DFT results

Q: What does DFT-r2SCAN give for trigonal Li₂TiN₂ [No. 164] (under uniaxial strain of +2.4% in the [1-100] direction, other dimensions fixed) (remark: without LO-TO splitting)?
A: The highest optical phonon frequency at Γ is 683 cm-1.

Task: estimate the DFT-PBEsol result for monoclinic HfO2 [P21/c] (+1% uniaxial strain along [001]) (remark: without LO-TO splitting).
Answer: highest optical phonon frequency at Γ 769 cm-1
Experiment gives unstrained HfO2 (P21/c) a highest zone-centre phonon of 773 cm⁻¹ (Raman scattering).

Q: What does DFT-r2SCAN give for monoclinic Ba₃Mg₂As₄ [No. 12] (remark: without LO-TO splitting)?
A: The highest optical phonon frequency at Γ is 275 cm-1.

Task: estimate the DFT-PBEsol result for cubic PtAg₃ [No. 221] (under biaxial strain of +1% in the (111) plane) (remark: without LO-TO splitting).
Answer: highest optical phonon frequency at Γ 185 cm-1